Ta₂Si in I4/mcm, No. 140, neutral Si vacancy, 24-atom simulation cell, Ta-rich chemical potentials | GGA-PBEsol | formation enthalpy: 1.82 eV
hexagonal H₄NF, (10-10) facet, film 11.3 angstroms in thickness | HSEsol | E_vac − E_CBM: 0.70 eV
Na₉Sb₂P in C2/m, No. 12, Te replacing Sb, site fraction 1/4 | GGA-PBEsol (remark: doubtful) | total spin magnetic moment of the cell: 0.332 Bohr magnetons | largest local magnetic moment (spin contribution): 0.008 Bohr magnetons
BaSrTi2O6 in Amm2 | vdW-DF-cx | volume per atom: 12.3 A^3/atom
body-centered tetragonal In, (001) facet, film 6.8 angstroms in thickness | GGA-PBEsol (remark: doubtful) | electron work function: 4.24 eV; vs expt.: In (I4/mmm): work function 4.1 eV
NiPtSi₂ in Pmc2₁, No. 26, (010) facet, film 17.6 angstroms in thickness | r²SCAN | electron work function: 4.73 eV
AlGaNAs in P3m1, No. 156, (11-20) facet, film 7.0 angstroms in thickness | LDA (remark: doubtful: it includes the strain energy of another functional's geometry) | surface formation energy: 0.28 J/m2
C54 TiGe₂ in Fddd, No. 70 | LDA | volume per atom: 15.1 A^3/atom; vs expt.: volume 15.97 Å³/atom (diffraction)
NiCoSi₄ in R-3m, No. 166, Sn replacing Si (10-fold site), site fraction 1/16 | GGA-PBE (remark: doubtful: it includes the strain energy of another functional's geometry) | substitution energy E_sub: 2.04 eV
WNbS₄, 2D form | LDA | average DOS within approximately ±0.4 eV of the Fermi level: 0.437 states/eV per atom
Bi₂Se₃ in Pnma, No. 62, (100) facet, film 17.5 angstroms in thickness | LDA | mean NN distance: 2.765 Å | film thickness measured between the outermost atomic centers: 16.84 Å | minimum nearest-neighbour distance: 2.665 Å
NbCo2Al in P4/mmm, (110) surface, 4.0 Å film | GGA-PBEsol | electron work function: 3.97 eV